Calculated properties

At the HSE level, Be3N2 [Ia-3] shows a calculated min. direct gap of 4.57 eV. As measured, Be3N2 (Ia-3) has a band gap of 3.8 eV (film, ellipsometry).

According to HSE, Bi2GeO5 [Cmc21] has a calculated min. direct gap of 3.87 eV, a D_calc of 7.96 g cm⁻³ and an energy relative to competing phases of 20 meV atom⁻¹. Experiment gives Bi2GeO5 (orthorhombic, Cmc21) an optical gap of 3.35 eV (powder, nanostructure, from absorption edge near 370 nm, nanosheet microflowers, UV-vis diffuse reflectance).

At the HSE level, Ca3Bi2Te6 [R-3m] shows a calculated min. direct gap of 1.35 eV.

At the r2SCAN0 level, Y3GaO6 [Cmc21] shows a calculated min. direct gap of 6.78 eV, a D_calc of 5.49 g cm⁻³ and an energy relative to competing phases of 3 meV atom⁻¹. In experiments on Y3GaO6 (Cmc21), the band gap is 5.49 eV (powder, UV-visible absorption).

According to HSE, Na3CuO2 [P42/mnm] has a calculated min. direct gap of 3.00 eV.

At the HSE level, ordered CdTe0.8S0.2 [Imm2] shows a calculated min. direct gap of 1.37 eV and a calculated electronic band gap Eg with SOC included of 1.16 eV.

According to HSE, Er3CuGeS7 [P63] (remark: 4f levels left out) has a calculated min. direct gap of 2.79 eV and a calculated electronic band gap Eg with SOC included of 2.78 eV.

According to HSE, BaGa2As2 [P21/c] has a calculated min. direct gap of 1.86 eV and a calculated electronic band gap Eg with SOC included of 1.73 eV.

At the HSE level, Mn(SeO3)2 [P21/c] shows a calculated min. direct gap of 3.50 eV and a calculated electronic band gap Eg with SOC included of 3.39 eV.

According to HSE, Na2Ca3I8 [R-3m] has a calculated min. direct gap of 4.96 eV, a D_calc of 3.55 g cm⁻³ and an energy relative to competing phases of 18 meV atom⁻¹.

According to HSE, BiBO3 [P21/c] has a calculated min. direct gap of 4.48 eV.

According to HSE, InAsSe [Pnma] has a calculated min. direct gap of 1.20 eV.